Simulation summary

Calculations on triclinic Na2LiNi3O6 (P-1) ((010) in-plane biaxial strain of -1.5%) with HSE yield a magnetic moment of 0.25 μB per atom. With r²SCAN, we obtain for tetragonal La2ScAlO6 (P4/mmm) (8 GPa) a lattice constant a of 3.897 Å, a lattice constant c of 7.665 Å, a density of 6.358 g/cm³, a mean distance to the nearest neighbour of 2.050 Å, a shortest distance from Sc to its first shell of neighbours of 1.949 Å and a longest distance from Sc to its first shell of neighbours of 2.039 Å. With GGA-PBE, we obtain for tetragonal RbK2Mn2F7 (I4/mmm) ((001) in-plane biaxial strain of +0.5%) (remark: not the ground state) a magnetic moment of 0.83 μB per atom. Calculations on monoclinic MgZn2O3 (Cm) ((100) in-plane biaxial strain of +2.4%) with rigid-ion Morse (force field) yield an energy relative to the unstrained cell of 7.473 meV/atom and a mean in-plane stress, positive in tension of 4.222 GPa. With r²SCAN, we obtain for BaPbSn2O6 (P4/mmm) a lattice constant a of 4.109 Å, a lattice constant c of 8.211 Å, a density of 8.119 g/cm³, a mean distance to the nearest neighbour of 2.219 Å, a shortest distance from O to its first shell of neighbours of 2.033 Å and a longest distance from O to its first shell of neighbours of 2.072 Å. Calculations on AgCuAl (C2/m) with PBEsol+D3(BJ) yield a computed band gap of 0.00 eV. Calculations on trigonal CaMg2Bi2 (P-3m1) (uniaxial strain ∥ [11-20]: -3%) with B3LYP yield a computed smallest direct gap of 1.802 eV. Calculations on a sheet of arsenic selenide (uniaxially strained by +0.8% along a shortest lattice vector) with GGA-PBE yield an ionization energy of 4.98 eV. Measurements on unstrained CdSe0.2Te0.8 (alloy, F-43m) find a band gap of 1.43 eV (photoluminescence). Calculations on rhombohedral ordered CdSe0.2Te0.8 (R3m) ((0001) in-plane biaxial strain of +0.8%) with r²SCAN+rVV10 yield a computed smallest direct gap of 0.858 eV. With GGA-PBEsol, we obtain for hexagonal In2GaAlO6 (P-6m2) ((0001) in-plane biaxial strain of -0.5%) a volume of 11.2 Å³ per atom. Calculations on monoclinic ordered GeSe0.25Te0.75 (C2/m) (4 GPa) with r²SCAN yield a volume of 23.9 Å³ per atom. With LDA, we obtain for orthorhombic Mn2MgB2 (Cmmm) a density of states within about 0.2 eV of the Fermi level of 0.652 states/eV per atom. With r²SCAN, we obtain for monoclinic hafnium germanate (C2/m) a density of 6.816 g/cm³, a mean distance to the nearest neighbour of 1.834 Å, a lattice constant b of 3.858 Å, a lattice constant c of 7.138 Å, a β of the conventional cell of 111.6 ° and a mean distance from the Ge site to its first shell of neighbours of 1.975 Å. With GGA-PBE, we obtain for cubic cesium lithium chromate (F-43m) ((111) in-plane biaxial strain of +1.5%) an electron effective mass of 3.56 electron masses. With EAM (force field), we obtain for monoclinic AuCuPd (P2/m) (sheared by +2.4% between the [100] and [010] axes) (remark: doubtful: it relaxed to a cell whose proportions differ from the given one's by over 8%) an energy relative to the unstrained cell of 1.175 meV/atom and a shear stress of 1.059 GPa. Calculations on orthorhombic InSc2Al3N6 (Amm2) with GGA-PBE (remark: doubtful: it includes the strain energy of another functional's geometry) yield a formation energy of -1.04 eV per atom. In the lab, unstrained BN (P63/mmc) shows a volume of 9.04 Å³/atom (diffraction). Calculations on h-boron nitride (P63/mmc) (uniaxial strain ∥ [11-20]: +0.8%) with GFN1-xTB (tight binding) yield a volume of 9.2 Å³ per atom. Calculations on InGaSbCl (P3m1) (at 1 GPa) with LDA+SOC yield a density of states within about 0.2 eV of the Fermi level of 0.316 states/eV per atom. Calculations on BiCuSeO (P4/nmm) with LDA yield a volume of 16.5 Å³ per atom. Calculations on trigonal Sc3C2Br (P-3m1) with HSE yield a computed band gap of 1.32 eV. With r²SCAN, we obtain for monoclinic GeBiSbTe4 (C2/m) ((010) in-plane biaxial strain of -0.5%) an energy relative to the unstrained cell of 0.437 meV/atom and a mean in-plane stress, positive in tension of -0.423 GPa. With SevenNet-l3i5 (machine-learned potential), we obtain for cubic CoNi3Cu8 (Pm-3m) ((110) in-plane biaxial strain of -2.4%) a volume of 13.4 Å³ per atom. Calculations on cubic TiPd2Hg (Fm-3m) (constrained to the TiPd2Zn lattice) with optB88-vdW yield a density of states within about 0.2 eV of the Fermi level of 0.770 states/eV per atom and a mean Fermi velocity of 3.683 10⁵ m/s. With GGA-PBEsol, we obtain for orthorhombic Ge2NF (Aem2) (remark: doubtful) a hole mass (harmonic mean over directions) of 0.641 m_e.